First-principles data

[hybrid DFT (HSE06)] In2AlNP2 [Imm2], (100) surface, 9.4 Å film: calculated band-gap energy = 1.48 eV
[vdW-DF-C09] TiV3 [P4/nmm]: calculated band-gap energy = 0.00 eV
[TM] HgGa4P4Se(11-20) surface [R3m], film 7.8 angstroms in thickness: calculated band-gap energy = 1.42 eV
[HSEsol] Sr3SeTe2(010) surface [Immm], film 13.0 angstroms in thickness: calculated band-gap energy = 2.56 eV
[HSEsol] AgAu7CuSn2 [Cm]: calculated band-gap energy = 0.00 eV
[hybrid DFT (HSE06)] TlTaF6 [R-3m]: calculated band-gap energy = 6.25 eV
[DFT (PBEsol)] RuCuGa2(110) surface [P4/mmm], film 6.6 angstroms in thickness: calculated band-gap energy = 0.00 eV
[hybrid DFT (HSE06)] Nb3VO10 [P1]: calculated band-gap energy = 3.35 eV
[DFT (r2SCAN)] Na2ScSbSe4 [P2/m]: calculated band-gap energy = 1.53 eV
[HSE12s] HfSn2Se6 [P-31m], 2D sheet, 1L: calculated band-gap energy = 1.17 eV
[optB88-vdW] D0a NbPt3: calculated band-gap energy = 0.00 eV
[DFT (r2SCAN)] Cd3Hg2S2Te3(11-20) surface [R3m], film 8.8 angstroms in thickness: calculated band-gap energy = 1.39 eV
[hybrid DFT (HSE06)] Ba2Y2Ge2O(100) surface [I4/mmm], film 4.6 angstroms in thickness: calculated band-gap energy = 0.16 eV
[DFT (r2SCAN)] ZrAgAl(100) surface [I4mm], film 10.6 angstroms in thickness: calculated band-gap energy = 0.00 eV
[hybrid DFT (HSE06)] BaNiSi(100) surface [P4/nmm], film 6.0 angstroms in thickness: calculated band-gap energy = 0.00 eV
[r²SCAN+D3(BJ)] Bi2Se2Te [Cm]: calculated band-gap energy = 0.63 eV; vs experiment: Bi2Se2Te (alloy, R-3m): band gap = 0.25 eV (ARPES at 10-80 K)
[HSE06@PBE] 4H-PbI2 [P63mc], 2D sheet, 3 ML: calculated band-gap energy = 3.01 eV; vs experiment: PbI2 (P63mc): optical gap = 2.58 eV (nanostructure, 3 layers, 3 nm, 4 K, exciton photoluminescence peak wavelength)
[DFT (PBEsol)] Rh3Co5 [P2/m]: calculated band-gap energy = 0.00 eV
[hybrid DFT (HSE06)] InFeTa2O8 [Cm]: calculated band-gap energy = 3.41 eV
[mBJ] InGa2N3 [Pmn21]: calculated band-gap energy = 1.68 eV
[r²SCAN0] Cu2ZnSnS4 [C2]: calculated band-gap energy = 2.34 eV
[DFT (r2SCAN)] Cs2SnCl2I2 [I4/mmm]: calculated band-gap energy = 1.77 eV; vs experiment: optical gap = 2.62 eV
[hybrid DFT (HSE06)] Ni3AgSn2Bi [Cm]: calculated band-gap energy = 0.00 eV
[SG4] Sc8PdCu2 [C2/m], (110) surface, 13.4 Å film: calculated band-gap energy = 0.00 eV